Calculated properties

compound	symmetry	system	method	atomic volume [Å³ per atom]	observed
ordered SrZr₀.₅Hf₀.₅O₃	#225	-	r²SCAN	14	-
calcium cobalt molybdenum oxide Ca₄Co₆MoO₁₆	#42	-	PBE+U	16	-
ordered RbBa₁.₅Sr₁.₅	#160	-	AM05	57	-
titanium niobium nitride Ti₄NbN₅	#87	biaxial ε∥ = -3%, (001) plane	PET-OMat-S (machine-learned potential)	9	-
BaRhAgAs2	I-4m2	+1.5% biaxial strain in the (001) plane	GGA-PBEsol	22	-
ordered Hf₀.₆Zr₀.₂Ti₀.₂N	#44	biaxial ε∥ = +1.5%, (001) plane	r²SCAN	12	-
Ba2LaTaO6	C2/m	+1% biaxial strain in the (001) plane	PW91	17	-
hcp Pd	#194	-	MACE-MPA-0 (machine-learned potential)	16	Pd (Fm-3m): volume 14.71 Å³/atom (diffraction)
ordered Mg₀.₄Cd₀.₂Hg₀.₄Te	#119	biaxial ε∥ = +1.5%, (110) plane	DFT-LDA	33	-
4H-SiC	-	-3% uniaxial deformation along [0001]	MEAM (force field)	10	unstrained SiC (24-layer polytype, R3m): volume 10.37 Å³/atom (diffraction)
demicheleite-(Br) (BiSBr)	Pnma	-4.5% biaxial strain in the (100) plane	PET-OMAD-S+D3(BJ) (machine-learned potential)	24	unstrained BiSBr (Pnma): volume 26.00 Å³/atom (diffraction)
intermetallic NiSc	#221	biaxial ε∥ = +3%, (001) plane	DFT-LDA	15	unstrained NiSc (Pm-3m): volume 15.94 Å³/atom (diffraction)